First-principles data

## Zn8AlGa (C2/m, No. 12)
PET-OMAD-S (machine-learned potential) results
modulus of rigidity (Hill average): 14.04 GPa
VRH Young's modulus: 39.79 GPa
highest zone-center phonon frequency of the computed cell: 299.6 cm-1
Poisson's ratio (Voigt–Reuss–Hill average): 0.417
longitudinal acoustic velocity (polycrystalline average): 3.754 km s⁻¹
transverse sound velocity vt of the polycrystalline aggregate: 1.417 km s⁻¹

## BaCoO3 (barium cobaltate) (Cmcm, No. 63), (100) facet, 11.4 Å film
HSE06 results
valence band maximum below the vacuum level: 5.82 eV

## BP (P42/mnm)
PET-MAD-S 1.6 (machine-learned potential) results
B0: 157 GPa
experimental value: BP (F-43m): bulk modulus 169 GPa

## Ta2NbRu (Fm-3m, No. 225), (110) facet, 13.5 Å film
PBEsol results
surface energy per unit area: 2.80 J/m²

## AgAu3Sn (C2/c, No. 15), (001) facet, 9.7 Å film
HSE06 results
calculated energy band gap: 0.00 eV

## Cs5Br3I2 (C2/m, No. 12), substitutional sulfur impurity at the iodine site (S_I), 1 in 6
HSE06 results
remark: doubtful
largest atomic spin magnetic moment: 0.924 μB

## Pb8S5Se3 (Pm, No. 6), substitutional chlorine impurity at the sulfur site (Cl_S) (site 2 of 5), 1 in 10
PBEsol results
substitution energy E_sub: -0.23 eV

## rock-salt calcia (Fm-3m, No. 225), substitutional gold impurity at the calcium site (Au_Ca), 1 in 16
HSE06 results
calculated largest spacing between adjacent energy levels near the Fermi level: 2.706 eV
calculated E_LUMO − E_HOMO: 0.000 eV
M_tot per cell: 1 μB
largest atomic spin magnetic moment: 0.384 μB
experimental value: undoped CaO (Fm-3m): band gap 7.0 eV